Crystal & Symmetry & System & Method & Remark & Result & experiment \\
\hline
Sr2Ca3V3O13 & P-3 & - & r2SCAN+U & - & density 3.69 g/cm³; energy above competing phases 11 meV/atom & - \\
neodymium iridate (Nd2Ir2O7) & Cmc21 & - & r2SCAN meta-GGA & 4f moments left out; the magnetic order is undecided & largest atomic moment 0.44 μB; magnetisation 0.14 T; size of the spin polarisation at Fermi level 43 %; lead of parallel spins over the best other order -1 meV per magnetic atom & Nd2Ir2O7 (pyrochlore, Fd-3m): ordered moment 2.4 μB (powder, for Nd, neutron scattering) \\
NaLa12Sn2VO24 & P1 & - & r2SCAN meta-GGA & - & bulk modulus 106 GPa & - \\
VFePt2 & P4/mmm & - & r2SCAN meta-GGA & - & largest atomic moment 3.27 μB; magnetisation 0.00 T; size of the spin polarisation at Fermi level 0.00 %; lead of parallel spins over the best other order -21 meV per magnetic atom & - \\
LiZn2GaO4 & Pmn21 & (110) surface, slab: large & the study of adsorption in HSE06 (starting from r2SCAN's structures) & - & adsorption energy of OH by HSE06 2.02 eV & - \\
(103) NdNi2Si2 surface & I4/mmm & without spin polarization & r2SCAN meta-GGA & - & surface energy 1.44 J/m2 & - \\
V3Fe & Fm-3m & dilute Cu solute & r2SCAN meta-GGA & - & heat of solution of Cu 0.45 eV; heat of solution of Cu at saturation 0.45 eV; change of volume by one atom of Cu 3.3 Å³; excess of the heat at saturation over that from the element 0.00 eV & - \\
chalcopyrite copper gallium diselenide & - & - & r2SCAN+rVV10 & - & formation energy -0.56 eV/atom & formation enthalpy -316.6 kJ/mol \\
Sc3Hf6Co8 & I4/mmm & - & r2SCAN meta-GGA & - & bulk modulus 124 GPa & - \\
SnGeO3 & R-3 & - & HSE06 hybrid DFT & - & calculated band gap 3.29 eV & - \\
Rb2Lu2Ti3O10 & P21/c & - & r2SCAN meta-GGA & - & bulk modulus 94 GPa & - \\
In7Ga24SbP32 & P-43m & - & r2SCANh & - & volume 21.6 Å³/atom & - \\